1. CuAu-type NiPt: v2-sregTM mean density of states in a window of roughly ±0.2 eV centred on E_F 1.052 states/eV per atom, Fermi-surface average of v_F 3.942 10⁵ m/s, DOS spin polarization near E_F -54.90 %, highest spin moment of any atom 0.798 μ_B; vs experiment: Ni0.5Pt0.5 (alloy, Fm-3m): ordered moment = 0.28 μB (for Ni, magnetic diffuse neutron scattering)
2. V2CoNiSi2 [P-4m2]: revTPSS mean density of states in a window of roughly ±0.2 eV centred on E_F 0.876 states/eV per atom, highest spin moment of any atom 0.374 μ_B
3. CaCdMo2O8 [I-4], on the lattice of SrCaMo2O8: vdW-DF-C09 hole conductivity effective mass (directional harmonic mean) 2.484 m_e
4. LiRhSi2 [P4/nmm]: HSE mean density of states in a window of roughly ±0.2 eV centred on E_F 0.214 states/eV per atom
5. FeIr2Zn [P4/mmm], +3% biaxial strain in the (001) plane, other dimensions held: WC mean density of states in a window of roughly ±0.4 eV centred on E_F 0.846 states/eV per atom, highest spin moment of any atom 2.642 μ_B
6. LaLiCu2Ni2 [P-3m1]: GGA-PBEsol mean density of states in a window of roughly ±0.2 eV centred on E_F 0.522 states/eV per atom
7. MgZnGe [P63/mmc]: r2SCAN+SOC calculated VBM–CBM gap 0.00 eV
8. Bi2Ge2O7 [Fd-3m], -1.2% uniaxial strain along [001]: DD-r2SCANH calculated VBM–CBM gap 4.24 eV